DFT results

Q: What does PBEsol give for Mg3ZnSe4 (space group Pm-3m, #221)?
A: The calculated electronic band gap is 0.00 eV.

Task: estimate the HSE06@PBE result for the Ge3Si(010) surface (space group Imm2, #44) (19.6 Å slab, dangling bonds saturated with H).
Answer: calculated electronic band gap 0.88 eV

Task: estimate the PBEsol result for CuNiAl (space group I4mm, #107).
Answer: calculated electronic band gap 0.00 eV

Q: What does HSE06@PBE give for zinc-blende SiGe?
A: The calculated electronic band gap is 1.14 eV.
When Si0.5Ge0.5 (alloy, amorphous) is measured, the optical gap is 1.43 eV (film, hydrogenated a-Si,Ge:H, about 50 at.% Ge, magnetron sputtered, Tauc plot).

Q: What does PBEsol give for the K2HgO2(100) surface (space group I4/mmm, #139) (7.8 Å thick film)?
A: The calculated electronic band gap is 1.40 eV.

Task: estimate the HSE06 result for Bi2Sb2Se3Te3 (space group Cm, #8) (remark: doubtful: the step to a band edge, which was taken from another method's bands, may not hold here).
Answer: calculated electronic band gap 0.00 eV

Q: What does PBE give for the SnGeN2(010) surface (space group Ima2, #46) (3.8 Å thick film)?
A: The calculated electronic band gap is 0.88 eV.

Task: estimate the LDA result for the monoclinic ZrO2(010) surface (5.2 Å thick film).
Answer: calculated electronic band gap 2.55 eV
Experimentally, bulk ZrO2 (P21/c) has a band gap of 5.5 eV.

Task: estimate the HSEsol result for an isolated sheet of BiSbTe3 (space group P21/m, #11) (2L).
Answer: calculated electronic band gap 0.70 eV

Task: estimate the PBE result for the (11-20) surface of InGaPSb (space group R3m) (4.3 Å film).
Answer: calculated electronic band gap 1.54 eV

Task: estimate the HSE06+D3(BJ) result for Mg2CdZn3O6 (space group R3).
Answer: calculated electronic band gap 2.94 eV

Q: What does HSE06@PBE give for the LiBiSeTe(100) surface (space group Pmn21, #31) (8.9 Å thick film)?
A: The calculated electronic band gap is 1.34 eV.

Task: estimate the HSE06@PBE result for Cd3Se2Te (space group Cmc21, #36).
Answer: calculated electronic band gap 0.94 eV

Q: What does LDA give for MgZnAl4O8 (space group F-43m, #216)?
A: The calculated electronic band gap is 4.38 eV.

Q: What does PBEsol give for HfZr2TiS4O4 (space group C2, #5)?
A: The calculated electronic band gap is 0.56 eV.

Q: What does HSE06 give for an isolated sheet of ZrTe2?
A: The calculated electronic band gap is 0.00 eV.

Task: estimate the LDA result for the L10 PtFe(110) surface (space group P4/mmm, #123) (9.5 Å thick film).
Answer: calculated electronic band gap 0.00 eV

Task: estimate the HSE06@PBE result for the GaAlN2(11-20) surface (space group R3m, #160) (4.7 Å thick film).
Answer: calculated electronic band gap 2.50 eV

Task: estimate the PBE result for Cd2HgZn2SeS4 (space group Cm, #8).
Answer: calculated electronic band gap 0.74 eV

Q: What does HSE06@PBE give for the AlGaO3(0001) surface (space group R-3, #148) (17.7 Å thick film)?
A: The calculated electronic band gap is 5.60 eV.
As measured, AlGaO3 (alloy, R-3c) has a band gap of 6.45 eV (film, XPS energy-loss onset).

Q: What does vdW-DF-cx give for the LiLaSb2(100) surface (space group P4/nmm, #129) (8.7 Å thick film)?
A: The calculated electronic band gap is 0.00 eV.

Q: What does PBE give for the zinc-blende InSb(110) surface (space group F-43m, #216) (7.0 Å thick film)?
A: The calculated electronic band gap is 0.33 eV.
As measured, bulk InSb (cubic, F-43m) has a band gap of 0.18 eV (300 K).

Task: estimate the optB88-vdW result for Na2TaNbO6 (space group C2).
Answer: calculated electronic band gap 3.71 eV

Q: What does rSCAN give for Ta2Nb2MoWP6 (space group Amm2, #38)?
A: The calculated electronic band gap is 0.00 eV.

Task: estimate the PBEsol+D3(BJ) result for the wurtzite AlP(11-20) surface (3.9 Å thick film).
Answer: calculated electronic band gap 2.17 eV
As measured, bulk AlP (F-43m) has a band gap of 2.45 eV (300 K, indirect absorption edge).

Task: estimate the PBEsol result for the (001) surface of AuAl (space group Pnma) (12.5 Å film).
Answer: calculated electronic band gap 0.00 eV
When bulk AuAl (phase not stated) is measured, the band gap is 0 eV (metallic, no gap).

Q: What does r2SCAN+SOC give for the W(111) surface (space group Im-3m, #229) (21.1 Å thick film)?
A: The calculated electronic band gap is 0.00 eV.
As measured, bulk W (Im-3m) has a band gap of 0 eV (a metal, no gap).

Task: estimate the HSE06@PBE result for the Ge2N2O(010) surface (space group Cmc21, #36) (8.7 Å thick film).
Answer: calculated electronic band gap 3.07 eV

Q: What does HSE06 give for the Cd2PCl(11-20) surface (space group P3m1, #156) (8.6 Å thick film)?
A: The calculated electronic band gap is 1.70 eV.

Task: estimate the PBE+D3(BJ) result for Cd4TeSe3 (space group P-43m, #215).
Answer: calculated electronic band gap 0.48 eV

Task: estimate the PBEsol result for Nb8C5N (space group Cmmm, #65).
Answer: calculated electronic band gap 0.00 eV

Task: estimate the optB88-vdW result for Sc3GaO6 (space group R3, #146).
Answer: calculated electronic band gap 4.27 eV